DFT results

* Al₂CO(011̄2) slab (space group R3̄m): DFT-r2SCAN valence band maximum below the vacuum level 3.36 eV
* Nb4V2Si5 (space group Ibam): PBEsol+DMFT at 600 K with a fixed double counting, paramagnetic band gap of the paramagnetic state from DMFT 0.0 eV, effective mass enhancement from dynamical mean-field theory 1.16, DMFT Sommerfeld coefficient per mole of formula units 19.1 mJ/(mol K²), DMFT local moment μ_loc (instantaneous) 1.84 μB, DMFT persistent local moment 0.20 μB
* BaNi₂Sb₄ (space group Fddd): PBEsol+DMFT at 600 K with a fixed double counting, paramagnetic band gap of the paramagnetic state from DMFT 0.0 eV, effective mass enhancement from dynamical mean-field theory 1.21, DMFT Sommerfeld coefficient per mole of formula units 10.1 mJ/(mol K²), maximum instantaneous local moment along a single axis (DMFT) 0.95 μB, max. long-lived local moment mz (DMFT, PM phase) 0.08 μB
* Ge₅Mn₁₂ (space group R32): r2SCAN+DMFT at 600 K with a fixed double counting, paramagnetic band gap of the paramagnetic state from DMFT 0.0 eV, maximum instantaneous local moment along a single axis (DMFT) 3.54 μB, max. long-lived local moment mz (DMFT, PM phase) 3.31 μB
* GeV3O9 (space group P-1): r2SCAN+U E_form -2.21 eV/atom
* HfMoSi (space group Pnma), (101) surface: DFT-r2SCAN work function φ 3.85 eV
* AgF₄K₂ (space group P2₁/c): DFT-r2SCAN (remark: the magnetic order is undecided) maximum local magnetic moment 0.56 μB, μ0M 0.10 T
* CrS₂Tl(0001) slab (space group R3m): DFT-r2SCAN surface energy γ 0.15 J/m2
* Ruddlesden–Popper LaNaO₄Ti: DFT-r2SCAN E_form -3.24 eV/atom
* Sc2Ni21B6 (space group Fm-3m): DFT-r2SCAN G-modulus 95 GPa, modulus of elasticity 251 GPa
* HoSiTi (space group P4/nmm): DFT-r2SCAN (remark: 4f moments left out) maximum local magnetic moment 0.68 μB, μ0M 0.09 T, absolute value of the spin polarization at EF 29 %, energy advantage of parallel spin alignment over the best alternative arrangement 7 meV per magnetic atom [experiment: ordered moment 9.4 μB (for Ho, 2 K, neutron powder diffraction)]
* F₂Hg₃S₂ (space group I2₁3): GW (G0W0 from HSE06) calculated bandgap 3.91 eV